Computed values

According to SevenNet-l3i5 (machine-learned potential), GeMoSi5W2 [Cm, No. 8] has a lowest zone-centre optic mode frequency (negative when imaginary) of 93.30 cm-1.
Experiment gives OsSi (P213) a formation enthalpy of -65.2 kJ/mol (298 K). According to GGA-PBE, OsSi [P63/mmc] (started as NiAs type) has an enthalpy of formation of -0.01 eV atom⁻¹.
When EuTiO3 (Pm-3m) is measured, the volume is 11.91 Å³/atom (diffraction). At the PBE+U level, antiferrodistortive europium titanium oxide shows a cell volume per atom of 12.2 Å³ per atom.
As measured, unstrained WP2 (C2/m) has a volume of 14.60 Å³/atom (diffraction). According to GGA-PBEsol, alpha-tungsten diphosphide (-0.75% [100] uniaxial strain) has a cell volume per atom of 14.4 Å³ per atom.
At the PW91 level, AlGa2N4Y [Pm, No. 6] shows a cell volume per atom of 13.0 Å³ per atom.
According to GGA-PBE, HgPb3Te4 [R3m, No. 160] (remark: doubtful: the gap is so narrow that the bands may be inverted) has a reciprocal of the direction-averaged inverse hole effective mass of 0.458 m_0.
At the GGA-PBEsol level, HfO6Pb2Ti [P4mm, No. 99] shows a ρ of 9.215 g/cm³, a mean NN distance of 2.045 Å, a length of lattice vector a of 5.630 Å and a cell parameter along the c axis of 4.188 Å.
According to GGA-PBE, Co5Cu3 [P-6m2, No. 187] has a net magnetization of 1.03 Bohr magnetons per atom.
At the GGA-PBEsol level, Al [R-3c] shows a density of electronic states g(E) within roughly 0.2 eV on either side of the Fermi level of 0.414 states/eV per atom.
According to HSE06 hybrid DFT, HfN2V [P4/mmm, No. 123] (remark: doubtful) has a net magnetization of 0.52 Bohr magnetons per atom.
According to PBE+D3(BJ), MgO2Zn [Pmn21, No. 31] (under biaxial strain of +1% in the (001) plane) has a strain energy of 0.737 meV/atom and an average of the two in-plane principal stresses (tension taken as positive) of 0.906 GPa.
At the GGA-PBEsol level, Br5Cs3Zn [I4/mcm, No. 140] (remark: doubtful) shows a reciprocal of the direction-averaged inverse hole effective mass of 1.862 m_0.
At the rev-vdW-DF2 level, NbTi [Cmmm, No. 65] shows a density of electronic states g(E) within roughly 0.4 eV on either side of the Fermi level of 1.620 states/eV per atom.
At the GGA-PBEsol level, As2Ga5P3 [R3m, No. 160] shows a m_e* of 0.12 m_0.
At the GGA-PBE level, CCaSeZr [P3m1, No. 156] (remark: doubtful) shows a m_e* of 1.64 m_0.
When unstrained KCrS2 (R-3m) is measured, the ordered moment is 3.04 μB (for Cr, powder neutron diffraction). According to GGA-PBEsol, O3-potassium chromium disulfide (under biaxial strain of -3.6% in the (0001) plane) has a largest atomic spin magnetic moment of 2.693 Bohr magnetons, a strain energy of 23.39 meV/atom and an average of the two in-plane principal stresses (tension taken as positive) of -5.301 GPa.